Calculated properties

Q: What does r2SCAN0 give for dinickel orthosilicate spinel (-1.5% biaxial strain in the (111) plane) (remark: doubtful)?
A: The net moment is 0.29 μB/atom.

Q: What does HSE06 give for Heusler ScCo2Sn (+1.5% biaxial strain in the (001) plane) (remark: doubtful)?
A: The volume is 16.5 Å³/atom.
As measured, unstrained ScCo2Sn (Fm-3m) has a volume of 14.81 Å³/atom (diffraction).